## Ag₂GaSn in P-6m2
PBEsol results
remark: doubtful
mean carrier speed at the Fermi energy: 9.329 10⁵ m/s

## AuGe₂SbTe₅(11-20) slab in P3m1, 8.6 Å thick film
r2SCAN results
electron affinity (EA): 4.4 eV

## O₂PbSnSr₆ in Fm-3m
PBE results
volume per atom: 28 Å3/atom

## Au2Ag in P-3m1, (0001) surface, 21.1 Å film
r²SCAN+rVV10 results
work function Φ: 5.1 eV

## Al₂AsGaInSb₃ in Pm
PBEsol0 results
theoretical VBM–CBM gap: 1.3 eV

## Hf₃N₄Ti in I4/mmm, oxygen-on-nitrogen substitution (O_N) (next to 4 Hf and 2 Ti), substitution level 1/16
PBE results
a: 4.492 Å
unit-cell edge length c: 8.972 Å
avg. dopant–NN distance (6 neighbors): 2.351 Å
lattice volume change on a per-atom basis: 0.276 %

## N₂SiZn(11-20) slab in R3m, 9.2 Å thick film
PBE results
electron affinity (EA): 4.3 eV

## BaS₃Ta(10-10) slab in P6₃/mmc, 5.9 Å thick film
r2SCAN results
work function Φ: 2.7 eV

## 3R-MoSSe in R3m
HSE06 results
theoretical minimum direct energy gap: 2.143 eV

## BiInSe2Te in R3m, sheet, 1 layer
HSE06@PBE results
theoretical minimum direct energy gap: 1.676 eV

## GeO₄Si(110) slab in I4₁md, 6.5 Å thick film
PBEsol results
ionization potential (IP): 8.5 eV

## C₃HfNZr₃ in Amm2
PET-MAD-S 1.6 (machine-learned potential) results
isotropic shear modulus μ (Hill approximation): 162.9 GPa
Young's modulus E in the Hill approximation: 390.6 GPa
ω_max(Γ) of the simulation cell: 652.8 cm-1
ΔH_mix relative to HfZr₃N₄ (Cmmm) and HfZr₃C₄ (Cmmm): -53.81 meV/atom

## BiSbI6 in R3
GLLB-SC results
remark: doubtful
harmonic mean of the directional hole effective masses: 6.579 m_e

## AlGaO₃ in R-3
GW (G0W0 from PBE) results
theoretical VBM–CBM gap: 5.9 eV
observed: AlGaO3 (alloy, R-3c): band gap = 6.45 eV (film, XPS energy-loss onset)

## WMoO6 in P4cc
PBEsol results
remark: doubtful
CBM effective mass: 0.24 m_e

## Mo₂NbS₃Se₃ in Cm, atomically thin sheet, 1 monolayer
PBE+D3(BJ) results
remark: doubtful
work function Φ: 5.4 eV